{"formula": "BiLi2NbO6(11-20) surface", "sg": "R-3, no. 148", "case": "slab thickness = 7.8 Å", "xc": "PBEsol", "E_vac − E_CBM [eV]": 5.99}
{"formula": "Pb3SeSn2Te4(1 0 0) surface", "sg": "I4mm, no. 107", "case": "slab thickness = 4.5 Å", "xc": "PBEsol", "E_vac − E_CBM [eV]": 3.66}
{"formula": "O3PbS", "case": "atomically thin sheet", "xc": "PBE", "E_vac − E_CBM [eV]": 2.18}
{"formula": "InKS2(11-20) surface", "sg": "R-3m, no. 166", "case": "slab thickness = 3.9 Å", "xc": "PBEsol", "E_vac − E_CBM [eV]": 2.61}
{"formula": "zinc-blende Si0.5Ge0.5(1 1 0) surface", "case": "15.9 Å film with H-terminated surfaces", "xc": "PBE", "E_vac − E_CBM [eV]": 3.55}
{"formula": "ordered GaTe0.5Se0.5", "sg": "R3m, no. 160", "case": "atomically thin sheet, layer count 2", "xc": "HSE06@PBE", "remark": "doubtful", "E_vac − E_CBM [eV]": 3.60}
{"formula": "Li3As", "sg": "Fm-3m", "case": "(110) surface, 6.5 Å film", "xc": "PBE+D3(BJ)", "E_vac − E_CBM [eV]": 3.45}
{"formula": "2H-MoTe2", "sg": "P63/mmc", "case": "sheet, 2 layers", "xc": "HSE06@PBE", "E_vac − E_CBM [eV]": 3.52, "observed": "MoTe2 (P63/mmc): electron affinity = 4.14 eV (film, 5.6 nm, UPS valence edge combined with the Tauc gap)"}
{"formula": "BrIS2Sb2", "case": "Se-for-I substitution in a sheet, 25% Se doping", "xc": "PBE", "remark": "doubtful", "E_vac − E_CBM [eV]": 5.28}
{"formula": "B3N2P(0 1 0) surface", "sg": "Cm, no. 8", "case": "slab thickness = 6.7 Å", "xc": "PBE+D3(BJ)", "E_vac − E_CBM [eV]": 5.35}
{"formula": "Ga2AlNP2", "sg": "Imm2", "case": "(100) surface, 3.6 Å film", "xc": "PBEsol", "E_vac − E_CBM [eV]": 4.15}
{"formula": "B1 MgSe(1 1 0) surface", "case": "slab thickness = 11.7 Å", "xc": "HSE06", "E_vac − E_CBM [eV]": 3.52}
{"formula": "3R-S2W", "sg": "R3m, no. 160", "case": "atomically thin sheet, 1 monolayer", "xc": "PBE+D3(BJ)", "E_vac − E_CBM [eV]": 3.77}
{"formula": "AlBN2(11-20) surface", "sg": "P3m1, no. 156", "case": "slab thickness = 8.6 Å", "xc": "PBE+D3(BJ)", "E_vac − E_CBM [eV]": 2.43}
{"formula": "HfO4Si(0 1 0) surface", "sg": "Cmmm, no. 65", "case": "slab thickness = 9.8 Å", "xc": "PBEsol", "E_vac − E_CBM [eV]": 5.69}
{"formula": "ordered Ga0.5Al0.5N(1 1 0) surface", "sg": "P4/mmm, no. 123", "case": "slab thickness = 4.1 Å", "xc": "HSE06@PBE", "E_vac − E_CBM [eV]": 3.03}